DFT results

Experiment gives NaSnAs (P63mc) a band gap of 0.65 eV (powder, diffuse reflectance). Calculations on NaSnAs (P3m1) with MS2 yield a calculated band gap of 0.7 eV.
Calculations on triclinic Br3ClH3I2LiNa2 (P1, #1) with DFT-HSE06 yield a calculated band gap of 4.9 eV.
Experimentally, SbSBr (SbSI type, Pnma) has a band gap of 2.22 eV. Calculations on trigonal SbSBr (antimony sulfobromide) (P3m1, #156) with DFT (LDA) yield a calculated band gap of 1.2 eV.
In experiments on Mg0.5Zn0.5O (alloy), the band gap is 4.5 eV (film). Calculations on tetragonal ordered Mg0.5Zn0.5O (P-4m2, #115) with DFT (LDA) yield a calculated band gap of 2.0 eV.